First-principles data

Formula  Symmetry  Method  Volume [Å³/atom]  experimental value
BaSO3 (barium sulphite)  P2_1/m  HSE06  16.5  -
(N3S4)(HSO4)  P1  r2SCAN  16.7  -
Sr2U2O7  Pm  r2SCAN+U  15.9  -
GdSb2O4I  P4/mmm  r2SCAN  17.6  -
LiNiAs  P63/mmc  PBE  14.5  -
NaYS2 (sodium yttrium sulfide)  R-3m  PBE  23.0  volume = 22.49 Å³/atom (302 K, diffraction)
La3Cu2S2  R-3m  r2SCAN  23.8  -
Ba4Fe3TiO12  Im-3  r2SCAN  12.5  -
LuCu2ScS4  Pm  HSEsol  18.5  -
ZnMoO4  I41/a  r2SCAN  11.2  ZnMoO4 (P-1): volume = 14.27 Å³/atom (diffraction)
Ce2Fe15Ga2  R-3m  r2SCAN  14.2  -
Ca6Pb2Sn  P-3m1  PBE  36.8  -
Lu2ScRhC4  C2/m  r2SCAN  12.5  -
vacancy-ordered double perovskite Cs2PdI6  -  r2SCAN  42.5  -
Be6As3P  P4_2/nmc  r2SCAN+rVV10  14.3  -
LiHSe  R-3  PBE  23.2  -